{"formula": "beta-Si3N4", "xc": "PBEsol", "remark": "without LO-TO splitting", "ω_max(Γ) [cm^-1]": 1043, "expt.": "highest zone-centre phonon = 1045 cm⁻¹ (beta, ceramic, 300 K, micro-Raman)"}
{"formula": "TiGeC2", "sg": "P6_3mc, hexagonal", "case": "(0001) in-plane biaxial strain of +0.8%", "xc": "GW (G0W0@PBE)", "calculated direct band gap [eV]": 1.704}
{"formula": "ZrTi2N3", "sg": "C2/m", "xc": "PBEsol", "volume [A^3/atom]": 10}
{"formula": "ZrSnS4", "case": "two-dimensional structure, -0.5% equibiaxial in-plane strain", "xc": "PBEsol", "calculated VBM–CBM gap [eV]": 0.2}
{"formula": "Ti2Sn", "sg": "P6_3/mmc, hexagonal", "case": "(0001) in-plane biaxial strain of -0.5%", "xc": "PBEsol", "lattice strain perpendicular to the (0001) planes [%]": 0.174}
{"formula": "TaS2", "sg": "P-3m1, trigonal", "case": "keeping the HfS2 lattice", "xc": "LDA", "min. optical phonon freq. at Γ (imag. as negative) [cm^-1]": 139.8}
{"formula": "C", "case": "two-dimensional structure, -1.6% equibiaxial in-plane strain", "xc": "AM05", "E_strain [meV atom⁻¹]": 18.52, "mean in-plane 2D stress (positive = tensile) [N/m]": -7.193}
{"formula": "Hf2VC3", "sg": "I4/mmm, tetragonal", "xc": "WC", "density of electronic states g(E) within roughly 0.2 eV on either side of the Fermi level [states/eV per atom]": 0.377}
{"formula": "Hf2ZrSe5Te", "sg": "Cm", "case": "+3% biaxial strain in the (100) plane", "xc": "optB88-vdW", "E_strain [meV atom⁻¹]": 8.584, "⟨σ_∥⟩ (tension positive) [GPa]": 1.655}
{"formula": "ordered TlMg0.5Zn0.5H3", "sg": "Fm-3m, cubic", "xc": "HSE06@PBE", "calculated VBM–CBM gap [eV]": 1.3}
{"formula": "TiNbO4", "sg": "P-4m2, tetragonal", "case": "1.5 GPa", "xc": "PBEsol", "lattice constant a [angstrom]": 3.442, "c [angstrom]": 5.048, "calculated density [g/cm^3]": 5.686, "mean nearest-neighbour distance [angstrom]": 1.959, "minimum first-shell distance around Ti [angstrom]": 1.959, "maximum first-shell bond length around titanium [angstrom]": 1.959}
{"formula": "AlBAs2", "sg": "R3m, rhombohedral", "xc": "LDA", "bulk modulus B_0 [GPa]": 94}
{"formula": "ordered Sn0.5Ge0.25Si0.25O2", "sg": "I-4, tetragonal", "xc": "PBE", "electron band mass [m_0]": 0.19}
{"formula": "PdNi3", "sg": "Cmmm, orthorhombic", "case": "+1% [001] uniaxial strain, lateral dimensions fixed", "xc": "MACE-MPA-0 (machine-learned potential)", "E_strain [meV atom⁻¹]": 1.192, "axial stress under uniaxial loading (tensile positive) [GPa]": 3.074}
{"formula": "RuCo2Ni3Si3", "sg": "Amm2", "xc": "PBE", "density of electronic states g(E) within roughly 0.2 eV on either side of the Fermi level [states/eV per atom]": 0.733}
{"formula": "MnS", "sg": "R-3m, rhombohedral", "case": "keeping the MnSe lattice", "xc": "PET-OMat-S (machine-learned potential)", "max. Γ phonon freq. (computed cell) [cm^-1]": 223.2}